{"formula": "GeCu2O4", "sg": "Fddd", "case": "(110)-plane biaxial strain: +2%, cell clamped out of plane", "xc": "PBEsol", "remark": "doubtful: it relaxed to a cell whose proportions differ from the given one's by over 8%; without LO-TO splitting", "highest Γ-point phonon frequency [cm-1]": 704}
{"formula": "LiLaSe2", "sg": "P-3m1", "xc": "PBEsol", "remark": "without LO-TO splitting", "highest Γ-point phonon frequency [cm-1]": 319}
{"formula": "Mg2Pd", "sg": "I4/mcm", "xc": "SevenNet-l3i5 (machine-learned potential)", "remark": "without LO-TO splitting", "highest Γ-point phonon frequency [cm-1]": 243}
{"formula": "CsRb5Au2Br4", "sg": "C2/m", "case": "(001)-plane biaxial strain: -1.5%", "xc": "r2SCAN", "remark": "without LO-TO splitting", "highest Γ-point phonon frequency [cm-1]": 92}
{"formula": "SrMg2InSn", "sg": "I4mm", "case": "+1.8% shear deformation between [110] and [001]", "xc": "HSE06", "remark": "without LO-TO splitting", "highest Γ-point phonon frequency [cm-1]": 233}
{"formula": "RbMgTlF4", "sg": "I4mm", "case": "-1.2% biaxial strain in the (001) plane", "xc": "r2SCAN+D4", "remark": "without LO-TO splitting", "highest Γ-point phonon frequency [cm-1]": 483}
{"formula": "In3Al3P5Sb", "sg": "Cm", "xc": "PET-OMat-S (machine-learned potential)", "remark": "without LO-TO splitting", "highest Γ-point phonon frequency [cm-1]": 415}
{"formula": "ZnGaAlS2O2", "sg": "C2", "case": "(001)-plane biaxial strain: -1%", "xc": "HSE06", "remark": "without LO-TO splitting", "highest Γ-point phonon frequency [cm-1]": 719}
{"formula": "La3AuCu2", "sg": "P4/mmm", "xc": "HSE12", "remark": "without LO-TO splitting", "highest Γ-point phonon frequency [cm-1]": 114}
{"formula": "Ca6Ge2O", "sg": "Fm-3m", "case": "at the lattice parameters of Ca6Sn2O", "xc": "SG4", "remark": "without LO-TO splitting", "highest Γ-point phonon frequency [cm-1]": 309}
{"formula": "KF2H", "sg": "P63/mmc", "measured": "KF2H (I4/mcm): highest zone-centre phonon 1450 cm⁻¹ (infrared absorption between 90 and 293 K)", "xc": "PBEsol", "remark": "without LO-TO splitting", "highest Γ-point phonon frequency [cm-1]": 2112}
{"formula": "Ba3GeSn2O9", "sg": "P-3m1", "xc": "PBEsol", "remark": "without LO-TO splitting", "highest Γ-point phonon frequency [cm-1]": 741}
{"formula": "CdIr2Sn2", "sg": "P-3m1", "case": "(0001)-plane biaxial strain: +3%", "xc": "CHGNet 0.3.0 (machine-learned potential)", "remark": "without LO-TO splitting", "highest Γ-point phonon frequency [cm-1]": 136}
{"formula": "CdTiBr6", "sg": "R-3", "xc": "HSE06", "remark": "without LO-TO splitting", "highest Γ-point phonon frequency [cm-1]": 232}
{"formula": "CsRb2KH4", "sg": "P4/mmm", "case": "-4.5% biaxial strain in the (001) plane, other dimensions held", "xc": "PET-OMat-S (machine-learned potential)", "remark": "without LO-TO splitting", "highest Γ-point phonon frequency [cm-1]": 723}
{"formula": "RuB", "sg": "P-6m2", "xc": "PET-OMAD-S (machine-learned potential)", "remark": "without LO-TO splitting", "highest Γ-point phonon frequency [cm-1]": 574}